Simulation summary

| formula | symmetry | system | method | remark | result | lab value |
|---|---|---|---|---|---|---|
| rhombohedral Li₄NCl | R3̄m | (112̄0)-oriented surface, film 3.6 angstroms in thickness | PBEsol | - | surface energy per unit area 0.44 J/m2 | - |
| orthorhombic WGeSi | Cmmm | (010)-oriented surface, film 12.0 angstroms in thickness | revPBE | - | WF 4.27 eV | - |
| rhombohedral RhCo | R3̄m | (112̄0)-oriented surface, film 3.9 angstroms in thickness | PBEsol | - | net spin moment 1.25 μB per atom | - |
| Bi₃SbTa₄Se₁₆ | - | freestanding sheet | WC | - | WF 5.53 eV | - |
| B20 MnSi | - | (001)-oriented surface, film 6.7 angstroms in thickness | WC | - | WF 4.37 eV | - |
| orthorhombic AgCuAl | Imm2 | (100)-oriented surface, film 9.1 angstroms in thickness | r²SCAN | - | avg. NN distance r_NN 2.562 Å; slab thickness d between the centres of the outermost atoms 7.737 Å; separation of the closest pair of atoms 2.444 Å | - |
| rhombohedral K₄ZnAs₂ | R3̄m | Cd-for-Zn substitution, 1 in every 4 substituted | PBE0 | - | computed maximum gap around the Fermi energy 2.184 eV; computed energy of the lowest unoccupied state relative to the highest occupied state 2.184 eV | - |
| monoclinic Y₂Sc₃N₅ | C2/m | neutral N-site vacancy (site 3 of 3), 30-site supercell, all Δμ = 0 relative to the elemental phases | MACE-MPA-0 (machine-learned potential) | - | formation enthalpy 2.84 eV | - |
| Zr3Ti2Si3 | P63/mcm | Hf substituting for Ti, 12.5% Hf | PBEsol | - | near-Fermi-level density of states (DOS, window half-width ≈ 0.4 eV) 0.574 states/eV per atom | - |
| monoclinic CSi₄ | C2/m | (010)-oriented surface, film 5.2 angstroms in thickness | r²SCAN | - | computed band gap 0.00 eV | Si0.8C0.2 (alloy, amorphous): band gap = 2.0 eV (film, plasma-deposited from SiH4 and C2H4) |
| MgSn2Br6 | P-31m | (10-10) surface, 18.5 Å film | PBEsol | - | E_vac − E_CBM 4.01 eV | - |
| cubic FeCoMn₂ | F4̄3m | (110)-oriented surface, film 4.0 angstroms in thickness | PBEsol | doubtful | near-Fermi-level density of states (DOS, window half-width ≈ 0.2 eV) 0.698 states/eV per atom; spin polarization near E_F -20.59 % | - |
| rhombohedral ordered In₀.₇₅Ga₀.₂₅P | R3m | (112̄0)-oriented surface, film 8.2 angstroms in thickness | PBEsol | - | computed band gap 1.28 eV | In0.75Ga0.25P (P63mc): band gap = 1.6 eV (nanostructure, 10 K, photoluminescence assigned to band-to-band emission) |
| tetragonal YMnAl | P4/nmm | (100)-oriented surface, film 8.4 angstroms in thickness | PBEsol | - | near-Fermi-level density of states (DOS, window half-width ≈ 0.2 eV) 0.886 states/eV per atom; spin polarization near E_F -18.70 %; max. atomic spin moment m_s 2.493 Bohr magnetons | - |
| KSrNbPO6 | F-43m | Sc substituting for Nb, 1 in 4 | PBEsol | - | near-Fermi-level density of states (DOS, window half-width ≈ 0.4 eV) 0.264 states/eV per atom | - |
| InAlP2 | R3m | (11-20) surface, 9.9 Å film | PBE | - | valence band maximum below the vacuum level 5.30 eV | - |